Sr3V2O8 [R-3m], Ta substituting for V, 1 in 4
functional: HSE
calculated widest gap near the Fermi level: 5.314 eV
calculated gap between filled and empty levels: 5.314 eV
measured: undoped Sr3V2O8 (R-3m): band gap = 3.45 eV (powder, 295 K, UV-visible diffuse reflectance)

Ba3NiO4 [R-3c], Cr substituting for Ni, 1 in 4
functional: GGA-PBEsol
calculated widest gap near the Fermi level: 0.651 eV
calculated gap between filled and empty levels: 0.000 eV

Mg2SiO4 (dimagnesium silicate) [P-3m1, no. 164]
functional: DSH
calculated widest gap near the Fermi level: 8.926 eV
calculated gap between filled and empty levels: 8.926 eV
measured: Mg2SiO4 (forsterite, olivine, Pnma): band gap = 8.8 eV (approximate)

Li2AgBiCl6 [R3]
functional: HSE
calculated widest gap near the Fermi level: 4.335 eV
calculated gap between filled and empty levels: 4.335 eV

chalcopyrite magnesium silicon diphosphide, Re-for-Mg substitution (Re_Mg), 10% Re-doped
functional: r²SCAN+D3(BJ)-ATM
calculated widest gap near the Fermi level: 0.468 eV
calculated gap between filled and empty levels: 0.000 eV
measured: undoped MgSiP2 (chalcopyrite, I-42d): band gap = 2.03 eV

BrCl3Ta [Immm, no. 71], neutral vacant Br site (Va_Br), 30-atom supercell
functional: PBE0
remark: doubtful
calculated widest gap near the Fermi level: 1.855 eV

tetragonal strontium tungsten oxide, Mn-for-W substitution (Mn_W), 1 out of 8
functional: B3LYP
calculated widest gap near the Fermi level: 2.473 eV
calculated gap between filled and empty levels: 2.473 eV
net spin moment of the cell: 1 μB
largest spin moment on one atom: 0.815 μB

CaK2O4Sn [P2/m, no. 10], neutral K on the Ca site (K_Ca), 32-atom supercell
functional: r²SCAN
calculated widest gap near the Fermi level: 2.620 eV
calculated gap between filled and empty levels: 0.000 eV

In2STe2 [Cm, no. 8], neutral vacant In site (Va_In), 35-atom supercell
functional: HSE
remark: doubtful: the cell, or its vacuum, may be too small for this result
calculated widest gap near the Fermi level: 1.174 eV
calculated gap between filled and empty levels: 0.481 eV

KTe (dipotassium ditelluride) [P63/mmc, no. 194]
functional: HSE
calculated widest gap near the Fermi level: 1.527 eV
calculated gap between filled and empty levels: 1.527 eV

MoSeTe [P63mc, no. 186]
functional: HSE
calculated widest gap near the Fermi level: 1.156 eV
calculated gap between filled and empty levels: 1.156 eV

HfS3Se3Sn2, ultrathin sheet
functional: HISS
calculated widest gap near the Fermi level: 1.645 eV
calculated gap between filled and empty levels: 1.645 eV

Cd4Zn4Se7Te [Pm]
functional: HISS
calculated widest gap near the Fermi level: 1.902 eV
calculated gap between filled and empty levels: 1.902 eV

B2FeInO6 [R-3, no. 148], Al-for-In substitution (Al_In), 1 out of 4
functional: HSE
remark: not the ground state
calculated widest gap near the Fermi level: 3.313 eV
calculated gap between filled and empty levels: 3.313 eV
net spin moment of the cell: 20 μB
largest spin moment on one atom: 4.291 μB

Cl5Cs2IrO [Cmcm, no. 63], neutral Cl interstitial (Cl_i), 36-atom supercell
functional: HSE
remark: doubtful
calculated widest gap near the Fermi level: 1.911 eV

Al4As6Ga3Sb [Imm2, no. 44]
functional: HSE
calculated widest gap near the Fermi level: 1.523 eV
calculated gap between filled and empty levels: 1.523 eV

Ge3Mg2O8 [P63mc, no. 186], neutral interstitial Li (Li_i), 26-atom supercell
functional: r²SCAN
calculated widest gap near the Fermi level: 3.429 eV
calculated gap between filled and empty levels: 0.000 eV

Ba2OsInO6 [Fm-3m]
functional: HSE
remark: not the ground state
calculated widest gap near the Fermi level: 2.258 eV
calculated gap between filled and empty levels: 2.258 eV
largest spin moment on one atom: 1.663 μB

NiSO4 (nickel sulphate) [Cmcm, no. 63], neutral Ni interstitial (Ni_i), 36-atom supercell
functional: r²SCAN+rVV10
remark: not the ground state
calculated widest gap near the Fermi level: 0.873 eV
calculated gap between filled and empty levels: 0.000 eV

Hf4S10Zr [P-3m1, no. 164]
functional: DD-PBE0
calculated widest gap near the Fermi level: 1.662 eV
calculated gap between filled and empty levels: 1.662 eV

GaAl4P4As [R3m]
functional: PBEsol+D3
calculated widest gap near the Fermi level: 1.258 eV
calculated gap between filled and empty levels: 1.258 eV

CrGaO6V2 [R3, no. 146], Pb-for-vanadium substitution (Pb_V) (site 1 of 2), 1 out of 8
functional: HSE
remark: doubtful
calculated widest gap near the Fermi level: 1.339 eV

chalcopyrite magnesium germanium diphosphide, Rh-for-Mg substitution (Rh_Mg), 1 out of 8
functional: HSE
calculated widest gap near the Fermi level: 0.398 eV
calculated gap between filled and empty levels: 0.000 eV
measured: undoped MgGeP2 (sphalerite, F-43m): band gap = 2.0 eV

SSeZn2 [Cm, no. 8], P-for-S substitution (P_S) (site 1 of 3), 1 out of 9
functional: HSE
calculated widest gap near the Fermi level: 2.494 eV
calculated gap between filled and empty levels: 0.000 eV

INaO6Pb2 [P21/c, no. 14], N-for-O substitution (N_O) (site 3 of 3), 1 out of 24
functional: HSE12
calculated widest gap near the Fermi level: 2.649 eV
calculated gap between filled and empty levels: 2.649 eV
net spin moment of the cell: 1 μB
largest spin moment on one atom: 0.710 μB

CdMg3O4 [Pmn21, no. 31], Ca-for-Mg substitution (Ca_Mg) (site 2 of 2), 1 out of 12
functional: GGA-PBEsol
calculated widest gap near the Fermi level: 2.099 eV
calculated gap between filled and empty levels: 2.099 eV

Cd4S3Te [Pm]
functional: DD-RSH-CAM
calculated widest gap near the Fermi level: 1.590 eV
calculated gap between filled and empty levels: 1.590 eV

βII-lithium iron orthosilicate, Cu-for-Fe substitution (Cu_Fe), 1 out of 4
functional: HSE
remark: doubtful
calculated widest gap near the Fermi level: 1.714 eV

GaPt2SbZr2 [Fdd2, no. 43], Bi-for-Sb substitution (Bi_Sb), 1 out of 4
functional: r²SCAN+rVV10
calculated widest gap near the Fermi level: 1.169 eV
calculated gap between filled and empty levels: 1.169 eV

Al5GaN3P3 [P3m1, no. 156]
functional: HSE
calculated widest gap near the Fermi level: 0.249 eV
calculated gap between filled and empty levels: 0.249 eV

Ca7CuO12Pt2 [C2, no. 5], Cl-for-O substitution (Cl_O) (site 3 of 6), 1 out of 24
functional: WC
calculated widest gap near the Fermi level: 0.985 eV
calculated gap between filled and empty levels: 0.152 eV

Cd3S4Zn [Pm, no. 6], Te-for-S substitution (Te_S) (site 1 of 8), 6.25% Te-doped
functional: TASK
calculated widest gap near the Fermi level: 2.418 eV
calculated gap between filled and empty levels: 2.418 eV